Simulation summary

At the PBEsol level, Fe2Co4InAl in R-3m, No. 166 shows a length of lattice vector a of 4.059 Å, a c of 20.08 Å, a mass density of 8.507 g/cm³, an average distance from each atom to its closest neighbor of 2.409 Å, a minimum first-shell distance around Co of 2.390 Å and a distance from cobalt to the furthest atom in its first coordination sphere of 3.021 Å.
According to PBEsol, platinum dialuminide (PtAl2) in P-3m1, No. 164 has an electronic DOS in a window of about ±0.2 eV centered on the Fermi energy of 0.343 states/eV per atom.
At the MACE-MPA-0 (machine-learned potential) level, Cu2CoSiS4 in I-42m, No. 121 shows an atomic volume of 17.7 Å3/atom. As measured, it has a volume of 17.87 Å³/atom (diffraction).
According to PBE, Zn2SnGeO6 in R3, No. 146 (+3% (10-10) biaxial strain) has a c of 14.16 Å, a mass density of 6.207 g/cm³, an average distance from each atom to its closest neighbor of 1.980 Å, a minimum first-shell distance around O of 1.921 Å, a distance from oxygen to the furthest atom in its first coordination sphere of 2.363 Å and a strain along the (10-10) plane normal of -2.173 %.
According to LDA, LISe (LiInSe2) in P3m1, No. 156 has a bulk modulus K of 36 GPa.
According to LDA, SrPbTi2O6 in P4/mmm (remark: doubtful) has an orientationally averaged effective hole mass (harmonic average) of 1.418 m_e.
According to r2SCAN, gamma-tritin tetranitride (remark: doubtful) has an energy relative to the P31c phase of -134.8 meV/atom.
According to SevenNet-0 (machine-learned potential), Ga2Al2SnO8 in C2/m (remark: without LO-TO splitting) has a highest optical phonon frequency at Γ of 740 cm⁻¹.
According to PBEsol, LiPbH3 in Pm-3m, No. 221 has a min. optical phonon freq. at Γ (imag. as negative) of -364.0 cm⁻¹.
At the MACE-MPA-0 (machine-learned potential) level, ordered In0.5Ga0.5Te in I222, No. 23 (-1% (010) biaxial strain) shows an atomic volume of 31.0 Å3/atom.
At the LDA level, PdPtNi2O4 in C2/m (+2.4% biaxial strain in the (100) plane) shows a calculated bandgap of 0.00 eV.
At the HSE06@PBE level, InAlPAs in Pmm2, No. 25 (+0.75% (001) biaxial strain) shows a calculated bandgap of 1.80 eV.
At the PBE0@PBE level, MgCdSnGeO6 in R3, No. 146 shows a calculated bandgap of 3.96 eV.
According to r2SCAN, aluminium nitride (AlN) in P63/mmc, No. 194 has an atomic volume of 8.4 Å3/atom. Measurements on AlN (P63mc) find a volume of 10.43 Å³/atom (diffraction).
At the PBE level, MoMnZnAl9 in P-6m2, No. 187 shows a calculated bandgap of 0.00 eV.
According to rSCAN, ordered Ga0.6Al0.4N in Imm2, No. 44 has a me* of 0.24 m_e.
At the rSCAN level, Pb3CdSe4 in C2/m, No. 12 (remark: doubtful) shows a me* of 0.20 m_e.
At the WC level, CdSiSb2 in P4/mmm, No. 123 (remark: doubtful) shows an average electron speed at the Fermi level of 9.291 10⁵ m/s.
According to PBE, TiVO4 in C2/c, No. 15 has an electronic DOS in a window of about ±0.4 eV centered on the Fermi energy of 0.358 states/eV per atom, a DOS spin polarization near EF of 86.77 % and a largest on-site spin moment of 0.898 μ_B.
According to HSEsol, SnO2 in P3121 has a calculated bandgap of 3.33 eV. Experiment gives SnO2 (P42/mnm) a band gap of 3.6 eV (300 K, optical).
According to HSE06@PBE, rhombohedral perovskite BiAlO3 (-1% (0001) biaxial strain) has a calculated lowest direct band-gap energy E_dir of 4.064 eV.
According to PBEsol, EuTiO3 in Pm-3m (+1% biaxial strain in the (001) plane) has a magnetization M of 1.37 μ_B/atom. As measured, unstrained EuTiO3 (I4/mcm) has a saturation moment per atom of 1.386 μB (powder, in a saturating field, 1.3 K, saturation magnetisation above 1.4 T).
According to MACE-MPA-0 (machine-learned potential), Pt2Fe3 in Immm, No. 71 has a Hill-averaged shear modulus GH of 68.93 GPa, an E_VRH of 186.0 GPa, a Poisson's ratio from the Hill-averaged bulk and shear moduli of 0.349, a polycrystalline P-wave velocity of 4.691 km/s, a vt (polycrystal) of 2.258 km/s and a Debye temperature derived from elastic moduli of 315.8 K.
According to MACE-MPA-0 (machine-learned potential), Ga3Al3N5P in Cm has an atomic volume of 12.7 Å3/atom.
According to RPBE, Cs2AuMnCl6 in P-3m1, No. 164 (at a pressure of 4 GPa) has an electronic DOS in a window of about ±0.2 eV centered on the Fermi energy of 0.365 states/eV per atom, a DOS spin polarization near EF of 84.03 % and a largest on-site spin moment of 4.066 μ_B.
At the MS2 level, MnHgSeTe in P3m1 (remark: not the ground state) shows a magnetization M of 1.24 μ_B/atom.
According to r²SCAN+D3(BJ), ordered As2Se0.5S0.5 in Pc, No. 7 has an atomic volume of 22.1 Å3/atom.
At the MACE-MPA-0 (machine-learned potential) level, Hf2NbTi5Si8 in Pmm2, No. 25 (-2.4% (010) biaxial strain) shows an atomic volume of 15.3 Å3/atom.
According to PBEsol, Ta2VC2Si in I4mm, No. 107 has a mass density of 9.894 g/cm³, an average distance from each atom to its closest neighbor of 2.193 Å, a length of lattice vector a of 2.983 Å, a c of 17.54 Å and an avg. NN distance at the V site (5 neighbors) of 2.109 Å.
According to PBE, YGaAl4N6 in P3m1, No. 156 has a me* of 0.29 m_e.
At the PET-OMat-S (machine-learned potential) level, SnPbGe2 in Pmn21, No. 31 (-3% biaxial strain parallel to (001), zero out-of-plane strain) shows an E_strain of 17.21 meV/atom and a mean biaxial stress (tension positive) of -3.127 GPa.
According to PBE, LaLuAl2O6 in P-3m1, No. 164 (+2.25% (11-20) biaxial strain) has a calculated bandgap of 3.13 eV.